crystal & symmetry & case & theory & volume [Å³/atom] & experiment \\
\hline
Cd2Ge2AsP3 & C2 & -1% uniaxial strain along [100] & r2SCAN+rVV10 & 23 & - \\
tetragonal In-Ga compound InGa$_2$ & I4$_1$/amd, tetragonal & - & vdW-DF-cx & 22 & - \\
tetragonal HfTiSi$_2$S$_8$ & I$\bar{4}$m2, tetragonal & - & rev-vdW-DF2 & 20 & - \\
orthorhombic potassium sodium gold selenide (KNaAu$_2$Se$_2$) & Amm2, orthorhombic & - & PBEsol & 27 & - \\
rhombohedral Be$_3$MgSeTe$_3$ & R3m, rhombohedral & ε_[0001] = -2.4%, uniaxial & HSE06 & 23 & - \\
monoclinic Ga$_3$AlSbAs$_3$ & Pm, monoclinic & - & HISS & 24 & - \\
trigonal CuGaSTe & P$\bar{3}$m1, trigonal & - & vdW-DF3-opt2 & 23 & - \\
orthorhombic Ga$_2$InAsSb$_2$ & Imm2, orthorhombic & ε_[001] = +1.5%, uniaxial & PBEsol & 29 & - \\
orthorhombic Sc$_3$As$_2$S & Immm, orthorhombic & under 5 GPa & PET-MAD-S 1.6 (machine-learned potential) & 19 & - \\
α-TiPt & - & - & HSE06 & 15 & TiPt (Pm-3m): volume 16.26 Å³/atom (diffraction) \\
rhombohedral In$_5$Al$_2$P$_4$As$_3$ & R3m, rhombohedral & +0.8% isotropic strain within the (0001) plane & GFN1-xTB (tight binding) & 25 & - \\
MgCd3SeTe3 & Pmm2 & -2% uniaxial strain along [010] & optPBE-vdW & 34 & - \\
orthorhombic H$_5$NCl$_2$ & Imm2, orthorhombic & - & PET-MAD-S 1.6+D3(BJ) (machine-learned potential) & 14 & - \\
cubic Ba$_2$CaSeO$_6$ & Fm$\bar{3}$m, cubic & - & PBEsol+D3(BJ) & 13 & - \\
orthorhombic potassium sodium phosphide (KNa$_2$P) & Pmmn, orthorhombic & - & LDA & 26 & - \\
tetragonal silver antimonide (AgSb$_3$) & P4/mmm, tetragonal & - & HSEsol+SOC & 24 & - \\
Hf2CSn MAX phase & P63/mmc & - & HSE12s & 17 & - \\
tetragonal Fe-Pt-Ag-Ni compound FePtAgNi$_5$ & P4/mmm, tetragonal & - & HSE06 & 13 & - \\
tetragonal FrAgCuPo$_2$ & I$\bar{4}$m2, tetragonal & - & r2SCAN & 34 & - \\
MgSc2Se4 & R-3m & - & vdW-DF3-opt2 & 27 & - \\
AlSiS & R-3m & at 1 GPa & rev-vdW-DF2 & 21 & - \\
orthorhombic Co-Ni-Fe compound CoNiFe & Imm2, orthorhombic & - & EAM (force field) & 11 & - \\
Ta2Nb3V & R-3m & - & r2SCAN-L & 18 & - \\
epsilon-TaN & P$\bar{6}$2m, hexagonal & under 2 GPa & HSE06 & 11 & TaN (P-62m) at ambient pressure: volume 11.34 Å³/atom (diffraction) \\